AuCa in Cmcm, (1 0 1) facet by DFT (r2SCAN) -> surface energy per unit area 0.7 J/m^2
Ba(OCN)I in Pnma, (111) surface by DFT (r2SCAN) -> surface energy per unit area 0.3 J/m^2
double perovskite OsNiCa2O6 by DFT (r2SCAN) -> bulk modulus 160 GPa
SiF4 in F-43m by DFT (r2SCAN) -> magnetization M 0.0 μB per atom
Ba2SiTe4 in P21/m by DFT (r2SCAN) -> E_form -1.3 eV/atom
Ag2SiS3 in Cmc21 by DFT (r2SCAN) -> magnetization M 0.0 μB per atom
TiCa2O4 in I4/mmm by DFT (r2SCAN) -> mass per unit volume 3.51 g cm⁻³, decomposition energy (negative if stable) 732 meV per atom, cohesive energy (E_coh) 5.54 eV/atom, total density of states (TDOS) at E_F 0.40 per eV per atom
V6O13 in C2/m by r²SCAN+U -> shear modulus 74 GPa, Young's modulus (Y) 194 GPa
P4Se5 in Pna21, (2 1 1) facet by r²SCAN+D4 (remark: perhaps lowered by a distortion) -> surface energy per unit area 0.1 J/m^2
Co3Se4 in C2/m by r²SCAN+rVV10 -> minimum plasma frequency over all directions 0.70 eV, ħω_p (largest principal component) 0.94 eV, ħω_p,a 0.93 eV, plasma frequency for light polarized along b 0.70 eV, Drude plasma frequency for E ∥ c 0.86 eV, root mean square Fermi velocity 2.09 10⁵ m/s
ReW3 in Fm-3m by DFT (r2SCAN) -> mass per unit volume 19.61 g cm⁻³, cohesive energy (E_coh) 7.83 eV/atom, total density of states (TDOS) at E_F 0.654 per eV per atom
Cr3Tl2Te6 in C2/m by r²SCAN+rVV10 (remark: the magnetic order is undecided) -> magnetization M 0.8 μB per atom
Ti3Si in P63/mmc, (10-10) facet by DFT (r2SCAN) -> E_vac − E_F 4.0 eV
V2MnO5 in Cmcm by hybrid DFT (HSE06) -> E_form -2.5 eV/atom
K2NaH2IO6·4H2O in P-1 by DFT (r2SCAN) -> bulk modulus 34 GPa
AlTi4Sb2 in I4/mcm by DFT (r2SCAN) -> mass per unit volume 5.62 g cm⁻³, decomposition energy (negative if stable) 53 meV per atom, cohesive energy (E_coh) 4.42 eV/atom, total density of states (TDOS) at E_F 0.59 per eV per atom
tetragonal Na3PS4 in P-421c by r²SCAN+rVV10 -> atomic volume 21 Å³ per atom; vs measured: volume = 21.44 Å³/atom (300 K, diffraction)
In2Zr3Te6 in C2/m by hybrid DFT (HSE06) -> computed energy gap 0.0 eV
Co4MnTh in P-6m2, (21-31) facet by DFT (r2SCAN) -> surface energy per unit area 1.9 J/m^2
HgLi2SiO4 in I-42m by DFT (r2SCAN) -> atomic volume 11 Å³ per atom
C4N4S3 in Pbcn by r²SCAN+rVV10 -> shear modulus 8 GPa, Young's modulus (Y) 21 GPa
AlScCO in P63mc by AFQMC on the volume (with the RPA's size correction) -> bulk modulus from auxiliary-field quantum Monte Carlo 190 GPa, AFQMC equilibrium volume 11.60 Å³ per atom, auxiliary-field quantum Monte Carlo correction to the volume 0.0 %; vs measured: AlScCO (R-3m): volume = 11.55 Å³/atom (293 K, diffraction)
Ti4InN3 in P63/mmc by DFT (r2SCAN) -> magnetization M 0.0 μB per atom
MgCN2 in R-3m by hybrid DFT (HSE06) -> computed minimum direct band gap 5.94 eV